Simulation summary

As4Ga3In [P3m1, #156] | HSE06 | calculated max. energy gap near E_F 0.779 eV | calculated energy separation between the highest filled and lowest empty states 0.779 eV; vs observed: In0.25Ga0.75As (alloy, F-43m): band gap = 1.18 eV (film, strained on GaAs, optical measurement)
ScAlGe, (100) film, about 8 Å thick (on the ordered crystal's own axes) | r2SCAN | work function φ 3.2 eV
Ac2SH4 [R-3m], neutral Ac vacancy, 49-atom cell, from the pure elements | HSE06 (remark: doubtful: it includes the strain energy of another functional's geometry) | energy of formation 9.1 eV
BiHfSbZr [P-3m1, #164] | PBEsol | lowest zone-center optical phonon frequency (negative if imaginary) 67.55 cm^-1
Ru3Si2Ta [P4/mmm, #123], neutral interstitial carbon, relative to the pure elements, supercell of 24 atoms | MACE-MPA-0 (machine-learned potential) | energy of formation -0.4 eV
MgScY (100) surface [P4/nmm, #129], 8.4 Å slab | WC | calculated energy gap 0.0 eV
In4AlPSb4 [Imm2], (100) surface, 4.4 Å film | r2SCAN | surface energy 0.4 J m⁻²
SiO2 [Fd-3m] | MVS | calculated energy gap 6.6 eV; vs observed: SiO2 (phase not stated): band gap = 8.8 eV
Al2Fe3Si [P-3m1, #164] | PBEsol | DOS within ~0.4 eV of E_F 0.921 states/eV per atom | spin polarisation near the Fermi level -28.58 % | maximum local spin moment 0.360 μ_B
NiRu (11-20) surface [P3m1, #156], 6.6 Å slab | PET-OMat-S (machine-learned potential) | surface energy 2.6 J m⁻²
NbS3-I [P-1], Cr substituting for Nb (site 1 of 2), 1 in 8 | HSE06 | calculated max. energy gap near E_F 1.090 eV | calculated energy separation between the highest filled and lowest empty states 1.090 eV | total spin moment m_s of the cell 3 μ_B | maximum local spin moment 2.893 μ_B; vs observed: undoped NbS3 (P-1): band gap = 1.0 eV (photoconduction edge)
tetragonal HfO3Sr, substitutional cadmium on the hafnium site, site fraction 1/6 | r2SCAN (remark: doubtful: two programs disagree under PBEsol) | total spin moment m_s of the cell 2.001 μ_B | maximum local spin moment 0.309 μ_B